Calculated properties

Mg1 O2 Zn1 (R-3m, rhombohedral) | PBE | calculated energy band gap 2.06 eV [experiment: Mg0.5Zn0.5O (alloy): band gap 4.5 eV (film, metastable solid solution)]
As2Te3 (C2/m), sheet, 2 layers | PBE0@PBE | calculated energy band gap 1.44 eV [experiment: bulk As2Te3 (C2/m): band gap 1.0 eV (298 K)]
alpha-lithium gallate (R-3m, rhombohedral), (11-20) face, 7.2-Å-thick slab | HSE06@PBE | calculated energy band gap 4.23 eV [experiment: bulk LiGaO2 (orthorhombic, Pna21): band gap 5.6 eV]
Cu2 In1 O4 Sc1 (P-3m1, trigonal) | HSE06 | calculated energy band gap 2.09 eV
hexagonal gallium telluride (P6_3/mmc, hexagonal), 2D sheet, 4 layers thick | PBE+D3 | calculated energy band gap 0.34 eV [experiment: GaTe (P63/mmc): smallest direct gap 1.45 eV (film, optical transmission)]
Be2 S1 Se1 (P-4m2, tetragonal) | r2SCAN0 | calculated energy band gap 4.38 eV
BiSbTe3 (C2/m), sheet, 2 layers | HSE06 | calculated energy band gap 0.70 eV
TiS (titanium monosulfide), (10-10)-oriented slab, about 8 Å thick, with tellurium in place of the outermost sulfur | revPBE | calculated energy band gap 0.00 eV
Mn1 Pt1 Sb1 (F-43m, cubic), (110) face, 4.4-Å-thick slab | PBE | calculated energy band gap 0.00 eV
Hf1 O4 Sn1 (Cmmm, orthorhombic), (010) face, 6.9-Å-thick slab | HSE06 | calculated energy band gap 4.23 eV
orthorhombic platinum silicide, (010) face, 3.6-Å-thick slab | PBE | calculated energy band gap 0.00 eV [experiment: bulk PtSi (B31, Pnma): band gap 0 eV (a metal, no gap)]
BC8 silicon, (110) face, d_slab = 9.3 Å, hydrogen termination | HSE06 | calculated energy band gap 1.18 eV [experiment: bulk Si (Ia-3): band gap 0.03 eV (far-infrared transmission)]